DFT results

crystal	space group	system	theory	result	experiment
PdPt2	P-3m1	neutral platinum-on-palladium antisite, 27-atom cell, Pd-rich	MACE-MPA-0 (machine-learned potential)	defect formation enthalpy ΔHf 0.06 eV	-
Al4GaInP4As2	C2	-	PBEsol	bulk modulus K 78 GPa	-
NiCo(110) surface	P4/mmm	5.2 Å film	PBEsol	workfunction 4.96 eV	-
Mg2SnSiN4	I-4	-	HSE06@PBE	calculated widest gap in the density of states around EF 3.229 eV; calculated HOMO-LUMO gap 3.229 eV	-
NiCoFe	P3m1	-	PBEsol	density of states within about 0.2 eV of the Fermi energy 1.271 states/eV per atom; avg. Fermi velocity vF 2.414 10⁵ m/s; near-EF spin polarization -60.35 %; Voigt–Reuss–Hill shear modulus 61.47 GPa; E_VRH 167.1 GPa; C11 307.5 GPa	NiCoFe (Fm-3m): shear modulus = 60 GPa (polycrystal), Young's modulus = 162 GPa (polycrystal)
C38-type AlMnGe	-	-	PBEsol	density of states within about 0.4 eV of the Fermi energy 0.551 states/eV per atom; near-EF spin polarization -40.47 %; maximum spin magnetic moment on a single atom 1.748 μ_B	ordered moment = 1.4 μB (powder, for Mn, neutron diffraction)
ordered CdS0.75Se0.25	P3m1	neutral selenium vacancy, 32-atom cell, from the pure elements	PET-MAD-S 1.6 (machine-learned potential)	defect formation enthalpy ΔHf 2.98 eV	-
Al10MoNb	R-3	-	LDA	heat of formation -0.25 eV/atom	-